Calculated properties

Calculations on Fe Σ5(310) with two B with our DFT code (PBE) yield a grain boundary segregation energy of -2.74 eV per solute, an embrittling potency of -1.14 eV per solute and an eGB of 0.508 Å.
With r2SCAN meta-GGA, we obtain for ScZrNi2Pb2 (P-4m2) a calculated Eg of 0.0 eV.
Calculations on a (111)-oriented surface of alpha-Rh2As with RPBE yield a H adsorption energy (RPBE) of 0.24 eV, a CH3 adsorption energy (RPBE) of 1.03 eV and a H adsorption energy minus CH3 adsorption energy (RPBE) of -0.79 eV.
Calculations on LiGaCO4 (Pnma) with DFT (PBEsol) yield a volume per atom of 8 Å³ per atom.
Calculations on Hf2N2S (P-3m1) with r2SCAN+rVV10 yield a magnetic moment of 0.0 μ_B/atom.
With r2SCAN+rVV10, we obtain for rock-salt tantalum nitride a volume per atom of 11 Å³ per atom. Experiment gives TaN (P6/mmm) a volume of 11.28 Å³/atom (diffraction).
Calculations on the HO–Si(NH)–S–Si–SH surface dimer at +2% strain with Quantum ESPRESSO (PBE, equivalent core) yield a shift of the nitrogen 1s core level of -1.48 eV and a 2p core-level shift (CLS) of the right-hand silicon atom of 0.93 eV.
Calculations on threefold oxygen vacancy next to both dopants in (Ti, Al) co-doped HfO2 at Δμ(O) = −0.4 eV with VASP (HSE06 single points, Freysoldt) (remark: Fermi level 2 eV below the conduction edge) yield a defect formation energy of 4.03 eV.
With our DFT code (r2SCAN), we obtain for 10^19.15 cm⁻³ Ga-doped Si after growth at 1200 °C in 10^−3.5 bar of hydrogen followed by an anneal at 400 °C a log₁₀ of the hole density in cm⁻³ of 19.15, a decimal logarithm of the solubility in atoms per cubic centimetre of 20.51 and a supersaturation Δμ of -0.583 eV.
Calculations on KNa2PO4 (I-42m) with r2SCAN meta-GGA yield a self-trapped hole level depth of 2.39 eV and a STH binding energy of 0.96 eV.
Calculations on BaMg2Bi2 (P-3m1) with HSE06 hybrid DFT yield a calculated Eg of 1.1 eV.
With r2SCAN meta-GGA, we obtain for Ni3Bi2S2 (C2/m) a crystal density of 8.48 g/cm³, an E_hull (compound itself excluded from the hull) of -10 meV/atom, a cohesive energy per atom of 3.81 eV atom⁻¹ and a DOS at EF of 0.29 per eV per atom. Measurements on Ni3Bi2S2 (parkerite, Pmc21) find a density of 8.4 g/cm³.